SnSiS4 in I-4; HSE06; calculated band gap 3.2 eV
GaBNP in P3m1; r2SCAN+rVV10; mean density of states in a window of roughly ±0.2 eV centred on E_F 0.217 states/eV per atom
γ-HMnO2 in P21/c, at 8 GPa; MS2; largest local spin magnetic moment μ_spin 3.507 μB
InGa3Al2P6 in P3m1; SevenNet-0 (machine-learned potential); ΔE_f -0.5 eV/atom
Ti3GeO8 in P4/mmm; PBE; ΔE_f -2.3 eV/atom
Nb4AsP3 in C2; PBEsol (remark: doubtful: it includes the strain energy of another functional's geometry); ΔE_f -1.0 eV/atom
CdHg4Te5 in I-4m2, +1.5% biaxial strain in the (100) plane; LAK; strain energy E_s 3.034 meV per atom; average in-plane stress (tensile positive) 0.871 GPa
La2RuAlO6 in I4/m, -1% biaxial strain in the (001) plane; PBEsol; average volume per atom 11 Å³/atom
In4Al2N5P in Cm, +3.6% biaxial strain in the (001) plane; PBEsol; mean density of states in a window of roughly ±0.4 eV centred on E_F 0.056 states/eV per atom; strain energy E_s 27.65 meV per atom; average in-plane stress (tensile positive) 7.944 GPa
ScPtCu4 in F-43m; PET-OMat-S (machine-learned potential); minimum optical phonon frequency ω_min at the Γ point (imaginary modes negative) 89.54 cm^-1
GeSc2Se2Te2 in I-4m2, +1% biaxial strain in the (001) plane; PBEsol (remark: doubtful: the gap is so narrow that the bands may be inverted); m_e* 0.45 m_0
2H-tungsten(IV) selenide; PBE+D3(BJ); unit-cell parameter a 3.279 Å; length of lattice vector c 12.79 Å; density 9.532 g/cm³; ⟨d_NN⟩ 2.534 Å; distance from selenium to the closest atom in its first coordination shell 2.534 Å; maximum first-shell Se–neighbour separation r_max 2.534 Å; vs experimental value: a = 3.282, c = 12.937 Å (2H), density = 9.2 g/cm³
YScN2 in Cm; PET-MAD-S 1.6 (machine-learned potential); ΔE_f -2.1 eV/atom
AgScF4 in P4/mmm, at 16 GPa; LDA; calculated band gap 1.7 eV
VCuI2F in C2/m; PBEsol; largest local spin magnetic moment μ_spin 1.911 μB
WMo2 in P-3m1, on the lattice of NbMo2; PBE (remark: doubtful); average electron speed at the Fermi level 7.167 10⁵ m/s
vacancy-ordered double perovskite cesium hexachloroplatinate(IV) in Fm-3m, +0.5% uniaxial strain along [111]; HSE06@PBE; calculated E_g^dir 3.415 eV; vs experimental value: unstrained Cs2PtCl6 (Fm-3m): optical gap = 2.16 eV (powder)
W3MoSe6Te2 in P3m1, -1.5% biaxial strain in the (0001) plane; rev-vdW-DF2; hole effective mass (harmonic mean over directions) 1.150 m_0
VWNbO6 in Cm; r2SCAN; mean density of states in a window of roughly ±0.2 eV centred on E_F 0.371 states/eV per atom; degree of spin polarisation around E_F 41.14 %; largest local spin magnetic moment μ_spin 1.814 μB
Sr2CaF6 in Immm, at 5 GPa; PBEsol; minimum optical phonon frequency ω_min at the Γ point (imaginary modes negative) 118.2 cm^-1; mean high-frequency relative permittivity 2.345
Mg3ZnO4 in P4/mmm; PBEsol; density 4.442 g/cm³; ⟨d_NN⟩ 2.103 Å; unit-cell parameter a 2.992 Å; length of lattice vector c 8.450 Å; d_min(Zn–any atom) 2.115 Å
SnGeSi2O8 in Amm2; PBE; hole effective mass (harmonic mean over directions) 1.492 m_0; energy relative to the Pmmm ordering -7.587 meV per atom
Fe4PtNi2 in R-3m, on the lattice of Fe4CoNi2; WC; mean density of states in a window of roughly ±0.2 eV centred on E_F 1.118 states/eV per atom; degree of spin polarisation around E_F -62.27 %; largest local spin magnetic moment μ_spin 2.689 μB
Hf3GeO8 in P-42m, on the lattice of Hf3ZrO8; PBE0; calculated band gap 6.4 eV